DFT results

We ran DFT (PBEsol) on NbFeCo3Cu3 intermetallic [#115] and found that its volume per atom is 12 A^3/atom.
When HgZn5Se2Te4 [#156] is calculated with DFT (PBEsol), the volume per atom is 27 A^3/atom.
We ran r2SCAN meta-GGA on Al4N3F3 [#5] (biaxially strained by -2% in the (001) plane) and found that its volume per atom is 9 A^3/atom.
We ran DFT (PBEsol) on In4GaNSb4 [#8] and found that its volume per atom is 28 A^3/atom.
When Ni2CoPd intermetallic [#123] is calculated with PET-OMat-S (machine-learned potential), the volume per atom is 12 A^3/atom.
As measured, GeTe (Fm-3m) has a volume of 26.81 Å³/atom (diffraction). When germanium(II) telluride (GeTe) [#194] is calculated with DFT-LDA, the volume per atom is 26 A^3/atom.
We ran PBE+U on the potassium cobalt tin fluoride K2Co3SnF12 [#166] and found that its volume per atom is 17 A^3/atom.
We ran GFN1-xTB (tight binding) on SiGe [#194] (pressure: 2 GPa) and found that its volume per atom is 18 A^3/atom.
When Nb2Cr2CN [P4mm] is calculated with DFT (PBEsol), the volume per atom is 11 A^3/atom.
We ran DFT (PBE) on Zr3Ge3N8 [#5] and found that its volume per atom is 13 A^3/atom.
We ran SevenNet-l3i5 (machine-learned potential) on Pb4SnS3Te2 [#107] and found that its volume per atom is 30 A^3/atom.
We ran revPBE+D3(BJ) on In2AlAs3 [P3m1] and found that its volume per atom is 26 A^3/atom.
We ran RPBE on the hafnium titanium tungsten nitride HfTiWN3 [#156] and found that its volume per atom is 11 A^3/atom.
As measured, SnO2 (P42/mnm) has a volume of 11.92 Å³/atom (diffraction). We ran AM05 on rutile tin(IV) oxide and found that its volume per atom is 12 A^3/atom.
When the magnesium zinc oxide Mg3ZnO4 [#65] is calculated with DFT-LDA, the volume per atom is 9 A^3/atom.
We ran DFT (PBEsol) on the sodium indium rhenium oxide NaInRe2O8 [#82] and found that its volume per atom is 16 A^3/atom.
When Cd2SSe [#156] (biaxially strained by -1.2% in the (0001) plane) is calculated with DFT (PBE), the volume per atom is 28 A^3/atom.
Experimentally, unstrained CaH2O2 (P-3m1) has a volume of 10.84 Å³/atom (83 K, diffraction). When CaH2O2 [#164] (biaxially strained by +0.75% in the (0001) plane) is calculated with PET-OMat-S+D3(BJ) (machine-learned potential), the volume per atom is 11 A^3/atom.
We ran SevenNet-l3i5 (machine-learned potential) on the yttrium indium nitride YInN2 [#141] and found that its volume per atom is 14 A^3/atom.
When the scandium indium aluminum nitride ScInAlN3 [#164] (ordered, space group P-3m1, 33% unlike pairs) is calculated with PET-OMAD-S (machine-learned potential), the volume per atom is 11 A^3/atom.
We ran DFT (PBEsol) on Mg6S5Se [#156] and found that its volume per atom is 23 A^3/atom.
We ran vdW-DF-cx on GeSi3O8 [Pmmm] and found that its volume per atom is 8 A^3/atom.
When Mg2SSe [#166] is calculated with PET-OMat-S (machine-learned potential), the volume per atom is 19 A^3/atom.
We ran DFT (PBEsol) on the scandium indium gallium nitride Sc2InGa3N6 [#6] (biaxially strained by +0.75% in the (010) plane) and found that its volume per atom is 11 A^3/atom.